First-principles data

Q: What does DFT (r2SCAN) give for CaTiF6 in Fm-3m (+2% biaxial strain in the (001) plane, other dimensions held)?
A: The energy relative to the unstrained cell is 5.915 meV/atom and the mean in-plane stress, positive in tension is 3.099 GPa.

Q: What does DFT (PBEsol) give for La2NiAs in Pnma?
A: The elastic Debye temperature is 240.4 K.

Q: What does DFT (r2SCAN) give for GaTaO4 in P21212?
A: The energy relative to the P2/c order is 49.00 meV/atom.

Task: estimate the DFT (r2SCAN) result for CrCo5 in Cmmm, orthorhombic (remark: doubtful: it includes the strain energy of another functional's geometry).
Answer: energy of formation 0.20 eV per atom

Q: What does MACE-MPA-0 (machine-learned potential) give for NbWCu2Al4 in C2, monoclinic?
A: The energy of formation is -0.14 eV per atom.

Q: What does PET-MAD-S 1.6 (machine-learned potential) give for Cd4S3Te in Cmmm, orthorhombic?
A: The bulk modulus is 70 GPa.

Task: estimate the r2SCAN+rVV10 result for C7H3ClN2O2 in P-1 (+2.25% biaxial strain in the (001) plane).
Answer: volume 12.3 Å³ per atom
As measured, unstrained C7H3ClN2O2 (P-1) has a volume of 12.91 Å³/atom (294 K, diffraction).

Q: What does rev-vdW-DF2 give for Nb3MoN4 in P-6m2, hexagonal (biaxial ε_∥ = +1.5%, (0001) plane)?
A: The volume is 10.7 Å³ per atom.

Q: What does DFT (r2SCAN) give for FeCu2Al4 in R-3m, rhombohedral (R-3m configuration, 50% heteroatomic pairs)?
A: The energy of formation is -0.16 eV per atom.

Task: estimate the hybrid DFT (HSE06) result for Cu3Ga in Pm-3m, cubic.
Answer: theoretical band gap 0.00 eV

Q: What does DFT (PBEsol) give for SnGe4S3Te2 in R3m, rhombohedral (biaxial ε_∥ = +1.6%, (0001) plane) (remark: doubtful: the gap is so narrow that the bands may be inverted)?
A: The mean electron mass is 0.12 electron masses.

Task: estimate the hybrid DFT (HSE06) result for Cd3SbCl3 in Pm-3m, cubic.
Answer: volume 26.4 Å³ per atom

Task: estimate the DFT (LDA) result for AgGaSe2 in Ibam, orthorhombic.
Answer: hole mass (harmonic mean over directions) 0.867 m_e

Task: estimate the DFT (r2SCAN) result for Pb2Cd3SeTe4 in I4mm (at 6 GPa).
Answer: density of states within about 0.2 eV of the Fermi level 0.157 states/eV per atom

Task: estimate the DFT (PBEsol) result for Pb3Sn2MgS6 in C2/m, monoclinic.
Answer: energy of formation -0.66 eV per atom

Task: estimate the rev-vdW-DF2 result for CaScSb2 in I4/mmm (+3.6% biaxial strain in the (001) plane).
Answer: density of states within about 0.2 eV of the Fermi level 0.714 states/eV per atom

Q: What does DFT (LDA) give for Ru2BC3 in Fmm2, orthorhombic?
A: The density of states within about 0.4 eV of the Fermi level is 0.559 states/eV per atom.

Q: What does GW (G0W0 from LDA) give for Cd2ZnS2Se in P3m1 (at 6 GPa)?
A: The theoretical band gap is 1.23 eV.

Task: estimate the MACE-MPA-0 (machine-learned potential) result for CdPt5Pd2 in I4/mmm, tetragonal (+1.8% shear, axes [001] and [100]).
Answer: shear stress 1.478 GPa

Q: What does DFT (r2SCAN) give for NbRh3 in P63/mmc, hexagonal?
A: The lattice constant a is 5.501 Å, the lattice constant c is 4.412 Å, the density is 11.54 g/cm³ and the mean distance to the nearest neighbour is 2.711 Å.

Task: estimate the hybrid DFT (HSE06) result for ZnTiGeO5 in C2/c, monoclinic.
Answer: theoretical smallest direct gap 4.588 eV

Task: estimate the DFT (r2SCAN) result for Hf3C2Sb in P63/mmc, hexagonal (biaxial ε_∥ = +1.5%, (0001) plane) (remark: doubtful).
Answer: energy relative to the unstrained cell 7.359 meV/atom

Q: What does r2SCAN+D3(BJ) give for ZnSc2Se4 in R3m, rhombohedral (keeping the ZnIn2Se4 lattice)?
A: The mean distance to the nearest neighbour is 2.551 Å and the mean distance from the Sc site to its first shell of neighbours is 2.670 Å.

Q: What does PET-MAD-S 1.6 (machine-learned potential) give for Ca2Au2Cu3 in C2/m, monoclinic?
A: The volume is 18.8 Å³ per atom.

Task: estimate the MS-B86bl result for HfPt2Se5Te in P3m1 (+1.5% biaxial strain in the (0001) plane, other dimensions held).
Answer: density of states within about 0.2 eV of the Fermi level 0.115 states/eV per atom

Q: What does DFT (PBEsol) give for TaCo5Al4 in P4/mmm (at 12 GPa)?
A: The volume is 11.1 Å³ per atom.

Task: estimate the DFT (r2SCAN) result for Pb3CdS2Se2 in R3m, rhombohedral (biaxial ε_∥ = -2.25%, (11-20) plane) (remark: doubtful).
Answer: mean electron mass 0.24 electron masses

Task: estimate the revPBE0 result for KInS2 in Pna21, orthorhombic (biaxial ε_∥ = +2%, (100) plane).
Answer: theoretical smallest direct gap 3.781 eV

Q: What does SevenNet-0 (machine-learned potential) give for Zr3IrCoNiAl3 in P-6, hexagonal?
A: The lowest optical phonon at the zone centre (negative if imaginary) is 70.66 cm⁻¹.

Q: What does hybrid DFT (HSE06) give for Ag7Cu3 in C2/m, monoclinic (pressure: 8 GPa)?
A: The volume is 15.0 Å³ per atom.

Task: estimate the DFT (r2SCAN) result for Ca2Rh in Pnma, orthorhombic.
Answer: energy of formation -0.30 eV per atom

Task: estimate the DFT (PBEsol) result for Cu4Ge2Se3S3 in Pm, monoclinic.
Answer: reflectance at 589 nm 10.90 %, refractive index at 589 nm 1.651, extinction coefficient at 589 nm 0.619, refractive index at 193 nm 2.100 and extinction coefficient at 193 nm 1.797